Nb5MnRh4 (P4/mmm) was studied in PET-OMat-S (machine-learned potential) (remark: doubtful: the cell is unstable against strain in DFT), where its c44 equals 45.28 GPa, its Poisson's ratio νH in the Hill approximation equals 0.388, its longitudinal sound velocity vl (polycrystalline) equals 5.313 km s⁻¹, its polycrystalline transverse sound velocity equals 2.276 km s⁻¹ and its θD from the mean sound velocity equals 305.4 K.

Within DFT (PBEsol), Zn3Au5 (P4/mmm, #123) is found to have a V/N of 16 Å³ per atom.

Within HSE06@PBE, TlInB2O6 (R-3) (-2% biaxial strain in the (11-20) plane) is found to have a calculated band-gap energy of 3.3 eV.

MoV3Nb2 (R-3m, #166) was studied in HSE06 hybrid DFT, where its calculated band-gap energy equals 0.0 eV.

Within HSE06+D3(BJ), C8H7IO2Ru (P-1, #2) is found to have a calculated band-gap energy of 3.4 eV.

NpP2 (P4/nmm) was studied in r2SCAN meta-GGA, where its enthalpy of formation equals -1.0 eV atom⁻¹.

TaCr2MgO6 (R3, #146) was studied in CHGNet 0.3.0 (machine-learned potential) (remark: without LO-TO splitting), where its highest optical phonon frequency at Γ equals 617 cm⁻¹.

Within r2SCAN meta-GGA, Ti4MgN5 (Immm, #71) is found to have an enthalpy of formation of -1.8 eV atom⁻¹.

Within EV93, CdBaH4F8 (F222, #22) (on the lattice of SrCdH4F8) is found to have a calculated direct gap Eg,dir of 6.627 eV.

Within HSE06 hybrid DFT, TlGeSbBr6 (P312) is found to have a calculated band-gap energy of 2.8 eV.

Within r2SCAN meta-GGA, wolframite-type nickel(II) molybdate (spins up-up-down) is found to have a maximum local spin moment of 1.573 μ_B and a ΔE with respect to the FM-start solution of -17.71 meV per Ni atom. When NiMoO4 (C2/m) is measured, the ordered moment is 1.45 μB (for Ni, 1.5 K, neutron powder diffraction).

Within HSE06 hybrid DFT, AlNbF3 (Pm-3m, #221) is found to have an enthalpy of formation of -1.4 eV atom⁻¹.

W4MgCa3O16 (C2, #5) was studied in HSE06 hybrid DFT, where its calculated band-gap energy equals 4.9 eV.

Within r2SCAN meta-GGA, In3AlRh2Cu2Fe4Hf4 (Fmm2, #42) (+1% biaxial strain in the (001) plane, other dimensions held) is found to have a DOS near EF (about ±0.4 eV) of 0.668 states/eV per atom and a spin polarisation in the vicinity of the Fermi level of -11.99 %.

Within DFT (PBEsol), Ca2MnSbO6 (C2/m) (+1.2% shear strain between [001] and [010]) (remark: not the ground state) is found to have a net magnetization of 0.4 Bohr magnetons per atom.

Within HSE06 hybrid DFT, Chevrel-phase AgMo6Se8 is found to have a calculated band-gap energy of 0.0 eV. In experiments on it, the band gap is 0 eV (Chevrel phase, a metal, no gap).

Al4SrBaS8 (C222, #21) (+2% biaxial strain in the (100) plane) was studied in PET-MAD-S 1.6 (machine-learned potential), where its total energy per atom referenced to zero strain equals 4.420 meV per atom and its average in-plane normal stress (+ tensile, − compressive) equals 1.381 GPa.

Within BEEF-vdW, Fe2ScBa3O9 (P-3m1, #164) (remark: doubtful: it includes the strain energy of another functional's geometry) is found to have an enthalpy of formation of -2.3 eV atom⁻¹.

Within PET-MAD-S 1.6 (machine-learned potential), Sr4Ag3Ga (Pmm2) is found to have a polycrystalline shear modulus in the Voigt-Reuss-Hill approximation of 14.92 GPa, an isotropic Young's modulus in the Voigt–Reuss–Hill (VRH) scheme of 38.78 GPa, a Poisson's ratio νH in the Hill approximation of 0.300, a longitudinal sound velocity vl (polycrystalline) of 3.263 km s⁻¹, a polycrystalline transverse sound velocity of 1.744 km s⁻¹ and a θD from the mean sound velocity of 183.7 K.

Ni2HfSb (Fm-3m, #225) was studied in SevenNet-0 (machine-learned potential), where its c11 equals 152.1 GPa, its c12 equals 173.0 GPa and its c44 equals 22.08 GPa.

Within r2SCAN+SOC, Co7Nb6 mu phase is found to have a net magnetization of 0.8 Bohr magnetons per atom.

A 2D form of ordered SnS0.5Se0.5 was studied in DFT (PBEsol), where its unit-cell edge length a equals 4.138 Å, its b lattice parameter equals 4.224 Å, its mean NN distance equals 2.626 Å, its z_max − z_min of the atomic positions equals 2.758 Å, its distance from sulfur to the closest atom in its first coordination shell equals 2.564 Å and its longest center-to-vertex distance in the S coordination polyhedron equals 2.767 Å.

Within SevenNet-0 (machine-learned potential), Al3NiCoIrZr3 (P-62m, #189) is found to have a V/N of 17 Å³ per atom.

MgSn2Pb3S6 (C2/m, #12) was studied in PBEsol0, where its calculated direct gap Eg,dir equals 0.941 eV.

Within DFT (PBEsol), NaClF (I4/mmm) (+1.6% biaxial strain in the (110) plane) is found to have a me* of 0.91 m0.

SnZnNa2Se4 (I-42m, #121) (I-42m order with 33% unlike pairs) was studied in SOGGA, where its enthalpy of formation equals -0.7 eV atom⁻¹.

AlGa2Sb3 (Cm, #8) was studied in r2SCAN meta-GGA, where its me* equals 0.05 m0.

AlPd7 (I4/mmm, #139) was studied in EAM (force field) (remark: without LO-TO splitting), where its highest optical phonon frequency at Γ equals 274 cm⁻¹.

Pd8CuAuIn6 (I4/mmm) was studied in GAM, where its DOS near EF (about ±0.4 eV) equals 0.341 states/eV per atom.

Sr3MoO6 (C2/m) (-1.5% uniaxial strain along [010]) was studied in HSE06 hybrid DFT, where its unit-cell edge length a equals 10.09 Å, its b lattice parameter equals 5.809 Å, its c-axis length equals 5.997 Å, its density equals 5.139 g/cm³, its mean NN distance equals 2.082 Å and its distance from molybdenum to the closest atom in its first coordination shell equals 1.909 Å.

Within r2SCAN+D3(BJ), C2H6Br5SeTa (Cmc2_1, #36) (at 1 GPa) (remark: without LO-TO splitting) is found to have a highest optical phonon frequency at Γ of 3190 cm⁻¹.

Cs2GeCl3Br (I4mm, #107) was studied in MACE-MPA-0 (machine-learned potential), where its V/N equals 37 Å³ per atom.